Ga3AlAs3Sb in R3m, rhombohedral, [0001]–[1-100] shear strain: +3.6% by DFT (PBEsol) → softest optical mode frequency at q = 0 (negative if unstable) 39.66 cm-1
Ta5Pt2 in I4/mmm, tetragonal by DFT (PBEsol) → softest optical mode frequency at q = 0 (negative if unstable) 67.31 cm-1
CdZnTe2 in Pmn21, orthorhombic by DFT (r2SCAN) → softest optical mode frequency at q = 0 (negative if unstable) 29.32 cm-1, κ_l,avg (300 K) 4.769 W/(m·K), average lattice thermal conductivity of the isotopically pure crystal at room temperature 4.861 W/(m·K) [expt.: Cd0.5Zn0.5Te (alloy, F-43m): thermal conductivity = 2.473 W/(m K) (295 K, photopyroelectric diffusivity and effusivity)]
AlIn3N2PAs in P1, -3% uniaxial strain along [001] by PET-MAD-S 1.6 (machine-learned potential) → softest optical mode frequency at q = 0 (negative if unstable) 83.35 cm-1
Ga3AlN2Sb2 in Cm by PET-OMAD-S (machine-learned potential) → softest optical mode frequency at q = 0 (negative if unstable) 51.88 cm-1
YHCl2 in P63/mmc, hexagonal, lattice parameters set to LaHCl2 values by r2SCAN+D3(BJ) → softest optical mode frequency at q = 0 (negative if unstable) 17.97 cm-1
Al5P4Sb in Cm, monoclinic, lattice parameters set to Ga5P4Sb values by DFT (r2SCAN) → softest optical mode frequency at q = 0 (negative if unstable) 76.37 cm-1
InGaAl2Sb4 in Cm, monoclinic by MACE-MPA-0 (machine-learned potential) → softest optical mode frequency at q = 0 (negative if unstable) 41.46 cm-1
w-boron nitride in P63mc, hexagonal by DFT (PBEsol) → softest optical mode frequency at q = 0 (negative if unstable) 468.6 cm-1, mean clamped-ion dielectric constant 4.645, mean long-wavelength refractive index 2.155, optical anisotropy Δn (n_e − n_o) 0.037 [expt.: BN (F-43m): electronic permittivity = 4.5; BN (hexagonal layered (hBN), P63/mmc): size of the birefringence = 0.9 (single crystal, at 250 nm, optically negative, imaging spectroscopic ellipsometry); BN (zincblende, F-43m): refractive index = 2.117 (visible range)]
TiTaMoRh in F-43m, cubic by DFT (PBEsol) → softest optical mode frequency at q = 0 (negative if unstable) 173.5 cm-1, electron-phonon coupling constant λ 0.232, average distance an electron travels between collisions at room temperature 15.59 nm
CdZn3S3Se in R3m, rhombohedral, [0001]–[11-20] shear strain: +4.5% by hybrid DFT (HSE06) → softest optical mode frequency at q = 0 (negative if unstable) 42.48 cm-1
LiAgGa2S4 in I-42m, tetragonal, biaxially strained by -1.2% in the (001) plane by SevenNet-l3i5 (machine-learned potential) → softest optical mode frequency at q = 0 (negative if unstable) 61.36 cm-1
fergusonite lanthanum niobate in C2/c, monoclinic, under uniaxial strain of +0.8% in the [001] direction by DFT (PBEsol) → softest optical mode frequency at q = 0 (negative if unstable) 111.1 cm-1, mean clamped-ion dielectric constant 4.909, mean long-wavelength refractive index 2.216 [expt.: unstrained LaNbO4 (fergusonite, C2/c): refractive index = 2.094 (single crystal, middle principal value)]
Mg2Cd3ZnTe6 in P-4m2 by DFT (r2SCAN) → softest optical mode frequency at q = 0 (negative if unstable) 27.55 cm-1, κ_l,avg (300 K) 5.058 W/(m·K), lattice thermal conductivity perpendicular to the c axis at room temperature 5.564 W/(m·K), κ_L along the c axis at room temperature 4.046 W/(m·K), average lattice thermal conductivity of the isotopically pure crystal at room temperature 5.168 W/(m·K)
CuV2O6 (copper metavanadate) in P-1, triclinic by MACE-MPA-0+D3(BJ) (machine-learned potential) → softest optical mode frequency at q = 0 (negative if unstable) 100.5 cm-1
CaCd2Zn2Te5 in R3m, rhombohedral, +1.5% strain along [0001], no Poisson relaxation by hybrid DFT (HSE06) → softest optical mode frequency at q = 0 (negative if unstable) 15.86 cm-1
Hf2ZrTiN4 in Pmm2, orthorhombic by DFT (PBEsol) → softest optical mode frequency at q = 0 (negative if unstable) 117.3 cm-1, electron-phonon coupling constant λ 0.759, average distance an electron travels between collisions at room temperature 4.363 nm
NaZnSeH in R-3m, rhombohedral, biaxially strained by -0.75% in the (11-20) plane by DFT (PBEsol) → softest optical mode frequency at q = 0 (negative if unstable) 49.50 cm-1, mean clamped-ion dielectric constant 5.242, mean long-wavelength refractive index 2.289
ZrGa2 in Cmcm, orthorhombic by DFT (PBEsol) → softest optical mode frequency at q = 0 (negative if unstable) 74.39 cm-1
ZnAlBS4 in I-4, tetragonal by SevenNet-0 (machine-learned potential) → softest optical mode frequency at q = 0 (negative if unstable) 101.3 cm-1
CsSnAlF6 in P1 by DFT (PBEsol) → softest optical mode frequency at q = 0 (negative if unstable) 49.20 cm-1, mean clamped-ion dielectric constant 2.453, mean long-wavelength refractive index 1.566
FeAlH6 in R-3, rhombohedral by DFT (PBEsol) → softest optical mode frequency at q = 0 (negative if unstable) -175.2 cm-1
TiIrRhIn in I-4m2, tetragonal, ε_biax = +1% in the (001) plane, all other strains zero by hybrid DFT (HSE06) → softest optical mode frequency at q = 0 (negative if unstable) 134.0 cm-1
CsKBr2 in R-3m, rhombohedral, pressurized to 3 GPa by DFT (r2SCAN) → softest optical mode frequency at q = 0 (negative if unstable) 78.01 cm-1, mean clamped-ion dielectric constant 2.682, mean long-wavelength refractive index 1.638, optical anisotropy Δn (n_e − n_o) 0.016